Computed values

MgZnAl4O8 in F-43m was studied in PBEsol (remark: doubtful), where its hole eff. mass (directional harmonic avg.) equals 1.070 m_e.
Within PBE+D3(BJ), a Bi_Se center in InGaSeTe in R3m, No. 160 ((0001) biaxial strain ε_∥ = +1% (ordered-cell indexing), 1 of 7 sublattice sites) is found to have a calculated E_LUMO − E_HOMO of 0.000 eV.
A neutral Va_Ge center (site 1 of 5) in Ge7Si in Amm2, No. 38 (32-atom supercell, Si-rich conditions) was studied in rSCAN (remark: doubtful: it includes the strain energy of another functional's geometry), where its formation energy equals 3.60 eV.
Within r2SCAN, Li4Nb3Mn3Te2O16 in Cm, No. 8 (remark: not the ground state) is found to have a cell parameter a of 10.96 Å, a unit-cell edge length b of 6.024 Å and a length of lattice vector c of 10.46 Å.
Within PBE, Ti2Ag in I4/mmm, No. 139 is found to have an average DOS within approximately ±0.4 eV of the Fermi level of 0.772 states/eV per atom.
Within PBE, HfZrSe2Te2 in C2/m (remark: doubtful: it includes the strain energy of another functional's geometry) is found to have an E_f of -1.09 eV per atom.
A Ge_Ga center in La2GaAlO6 in R-3, No. 148 (1/4 substitution) was studied in PBE, where its total spin moment m_s of the cell equals 0.999 Bohr magnetons and its largest on-site spin moment equals 0.343 Bohr magnetons.
Nb5Te2S2 in C2/m, No. 12 was studied in PET-OMat-S (machine-learned potential), where its Debye temperature from elastic constants equals 350.2 K.
Within HSE06, a 2D sheet of InGaS2 is found to have an E_vac − E_VBM of 6.87 eV.
monoclinic Li2ZrO3 (010) in C2/c, No. 15 (13.6 Å thick film) was studied in BLYP, where its electron affinity χ equals 2.17 eV.
Within PBEsol, Ge3Si in P3m1 is found to have a cell parameter a of 3.965 Å and a length of lattice vector c of 13.01 Å.
LuZrPt4 in C2/m, No. 12 was studied in SevenNet-l3i5 (machine-learned potential), where its Voigt–Reuss–Hill shear modulus equals 48.57 GPa, its Young's modulus (Voigt–Reuss–Hill average) equals 132.9 GPa and its highest zone-center phonon frequency of the computed cell equals 174.8 cm-1.
Within PBEsol, the (100) surface of PdSeS in Pca21 (5.8 Å film) is found to have a specific surface energy of 0.46 J/m^2.
Within LDA, AuGe2 (311) in Fm-3m, No. 225 (7.5 Å thick film) is found to have a specific surface energy of 0.86 J/m^2.
A neutral Sc vacancy in YScFe4 in F-43m (24-atom cell, from the pure elements) was studied in LDA (remark: doubtful: it includes the strain energy of another functional's geometry), where its formation energy equals 3.23 eV.
TiAlAs (010) in Fdd2, No. 43 (8.9 Å thick film) was studied in revPBE, where its calculated E_gap equals 0.00 eV.
Ta2WMoN4 in Cm, No. 8 was studied in PBEsol, where its cell parameter a equals 13.24 Å, its unit-cell edge length b equals 3.054 Å, its length of lattice vector c equals 5.291 Å, its calculated density equals 11.81 g/cc, its mean NN distance equals 1.959 Å and its lattice angle β of the conventional cell equals 113.5 degrees.
Al2SbAs in P-4m2, No. 115 was studied in PBE, where its calculated density equals 3.897 g/cc, its mean NN distance equals 2.558 Å, its mean nearest-neighbour (NN) distance of arsenic for a coordination number of 4 equals 2.527 Å and its mean nearest-neighbour (NN) distance of antimony for a coordination number of 4 equals 2.653 Å.
Within LDA, Al4PAs2Sb (010) in Cm, No. 8 (6.1 Å thick film) is found to have a calculated E_g^dir of 0.157 eV.
The (100) surface of YMnAl in P4/nmm (4.2 Å film) was studied in LDA (remark: doubtful), where its work function equals 3.25 eV.
A 2D sheet of TeSeO6 in C2, No. 5 (1-layer slab) was studied in LDA, where its E_vac − E_VBM equals 9.31 eV.
KAg3Se2 in C2/m, No. 12 was studied in PBE, where its cell parameter a equals 16.70 Å, its unit-cell edge length b equals 4.421 Å and its length of lattice vector c equals 8.951 Å. When it is measured, a = 16.61, b = 4.384, c = 8.759 Å (crystal structure determination, on the paper's own axes).
A neutral Va_Zr center (site 2 of 2) in HfZr4C2N3 in C2/m, No. 12 (vs. pure elements, 30 atoms/cell) was studied in PET-OMat-S (machine-learned potential), where its formation energy equals 5.59 eV.
A neutral Va_W center in WTi3C4 in R-3m, No. 166 (vs. pure elements, 32 atoms/cell) was studied in PET-MAD-S 1.6 (machine-learned potential), where its formation energy equals 3.47 eV.